DFT results

orthorhombic ordered Si0.5Ge0.25Sn0.25 [No. 25], +2% biaxial strain in the (001) plane
functional: LDA
unit-cell parameter a: 4.104 angstrom
cell length b: 4.130 angstrom
c-axis lattice parameter: 5.635 angstrom
theoretical density: 4.303 g/cm^3
average nearest-neighbor distance ⟨d_NN⟩: 2.451 angstrom
minimum distance from Si to its nearest neighbors: 2.404 angstrom

hexagonal TaCr5N6 (tantalum chromium nitride) [No. 187]
functional: PBE
unit-cell parameter a: 2.746 angstrom
c-axis lattice parameter: 15.85 angstrom
theoretical density: 8.423 g/cm^3
average nearest-neighbor distance ⟨d_NN⟩: 2.050 angstrom
minimum distance from Cr to its nearest neighbors: 2.036 angstrom
maximum first-shell bond length around chromium: 2.046 angstrom

SnMoS2Se2 [P2/m]
functional: rev-vdW-DF2
unit-cell parameter a: 5.664 angstrom
cell length b: 3.466 angstrom
c-axis lattice parameter: 6.754 angstrom
theoretical density: 5.476 g/cm^3
average nearest-neighbor distance ⟨d_NN⟩: 2.509 angstrom
conventional-cell β: 92.81 degrees

orthorhombic W2MoO9 (tungsten molybdenum oxide) [No. 65]
functional: PBE
unit-cell parameter a: 5.415 angstrom
cell length b: 16.24 angstrom
c-axis lattice parameter: 3.828 angstrom
theoretical density: 5.995 g/cm^3
average nearest-neighbor distance ⟨d_NN⟩: 1.912 angstrom
minimum distance from O to its nearest neighbors: 1.907 angstrom

rhombohedral ordered LiTa0.5Nb0.5O3 [No. 146], -2% biaxial strain in the (0001) plane
functional: PBEsol
unit-cell parameter a: 5.035 angstrom
c-axis lattice parameter: 13.97 angstrom
theoretical density: 6.233 g/cm^3
average nearest-neighbor distance ⟨d_NN⟩: 1.916 angstrom
minimum distance from Li to its nearest neighbors: 1.984 angstrom
maximum first-shell bond length around lithium: 2.241 angstrom

TiCoNiSi6 [I4mm]
functional: PBE
unit-cell parameter a: 3.658 angstrom
c-axis lattice parameter: 19.19 angstrom
theoretical density: 4.319 g/cm^3
average nearest-neighbor distance ⟨d_NN⟩: 2.355 angstrom
minimum distance from Co to its nearest neighbors: 2.273 angstrom
maximum first-shell bond length around cobalt: 2.345 angstrom

orthorhombic MgZr2O5 (magnesium zirconium oxide) [No. 63], +1.5% biaxial strain in the (001) plane
functional: PBEsol
unit-cell parameter a: 4.024 angstrom
cell length b: 10.51 angstrom
c-axis lattice parameter: 10.32 angstrom
theoretical density: 4.363 g/cm^3
average nearest-neighbor distance ⟨d_NN⟩: 2.041 angstrom
minimum distance from Mg to its nearest neighbors: 2.023 angstrom

trigonal LiCaAlF6 (lithium calcium aluminum fluoride) [No. 163], -0.75% biaxial strain in the (0001) plane
functional: PBEsol
unit-cell parameter a: 4.966 angstrom
c-axis lattice parameter: 9.705 angstrom
theoretical density: 3.012 g/cm^3
average nearest-neighbor distance ⟨d_NN⟩: 1.885 angstrom
minimum distance from Li to its nearest neighbors: 1.990 angstrom
maximum first-shell bond length around lithium: 1.990 angstrom
observed: unstrained LiCaAlF6 (colquiriite, P-31c): a = 5.02, c = 9.67 Å; unstrained LiCaAlF6 (trigonal, P-31c): density = 2.99 g/cm³ (300 K)

TeSe11 [C2]
functional: PBE+D3(BJ)
unit-cell parameter a: 14.14 angstrom
cell length b: 8.144 angstrom
c-axis lattice parameter: 5.207 angstrom
theoretical density: 5.517 g/cm^3
average nearest-neighbor distance ⟨d_NN⟩: 2.464 angstrom
conventional-cell β: 90.22 degrees

orthorhombic Fe2GeO5 [No. 36]
functional: PBE+U
unit-cell parameter a: 14.27 angstrom
cell length b: 4.956 angstrom
c-axis lattice parameter: 5.070 angstrom

α-NaS, -2% biaxial strain in the (0001) plane
functional: PBE
unit-cell parameter a: 7.518 angstrom
c-axis lattice parameter: 5.428 angstrom
theoretical density: 2.065 g/cm^3
average nearest-neighbor distance ⟨d_NN⟩: 2.503 angstrom
minimum distance from Na to its nearest neighbors: 2.821 angstrom
maximum first-shell bond length around sodium: 2.919 angstrom
observed: unstrained NaS (α, Na2O2 type, P-62m): density = 2.01 g/cm³; unstrained NaS (P-62m): a = 7.629, c = 5.394 Å (X-ray rotation and powder photographs)

monoclinic Ti3NiSi4 (titanium nickel silicide) [No. 6], -0.75% uniaxial strain along [001]
functional: PBE
unit-cell parameter a: 4.973 angstrom
cell length b: 3.852 angstrom
c-axis lattice parameter: 6.064 angstrom
theoretical density: 4.599 g/cm^3
average nearest-neighbor distance ⟨d_NN⟩: 2.442 angstrom
minimum distance from Ti to its nearest neighbors: 2.500 angstrom

Na2H2OS [Pm]
functional: PBEsol
unit-cell parameter a: 3.595 angstrom
cell length b: 3.919 angstrom
c-axis lattice parameter: 6.025 angstrom
theoretical density: 1.904 g/cm^3
average nearest-neighbor distance ⟨d_NN⟩: 1.550 angstrom
conventional-cell β: 99.22 degrees

hexagonal YNbN2S [No. 187], -0.5% uniaxial strain along [0001]
functional: PBEsol
unit-cell parameter a: 3.646 angstrom
c-axis lattice parameter: 12.59 angstrom
theoretical density: 5.544 g/cm^3
average nearest-neighbor distance ⟨d_NN⟩: 2.184 angstrom
minimum distance from S to its nearest neighbors: 2.766 angstrom
maximum first-shell bond length around sulfur: 2.882 angstrom

HfPtTe4 [P2/m]
functional: PBE+D3(BJ)
unit-cell parameter a: 6.046 angstrom
cell length b: 3.988 angstrom
c-axis lattice parameter: 6.672 angstrom
theoretical density: 9.127 g/cm^3
average nearest-neighbor distance ⟨d_NN⟩: 2.769 angstrom
conventional-cell β: 91.04 degrees

CaF2-type CoSi2
functional: r2SCAN
unit-cell parameter a: 5.314 angstrom
theoretical density: 5.096 g/cm^3
average nearest-neighbor distance ⟨d_NN⟩: 2.301 angstrom
minimum distance from Co to its nearest neighbors: 2.301 angstrom
maximum first-shell bond length around cobalt: 2.301 angstrom
observed: a = 5.356 Å (CaF2 structure, 298 K), density = 4.9 g/cm³ (300 K)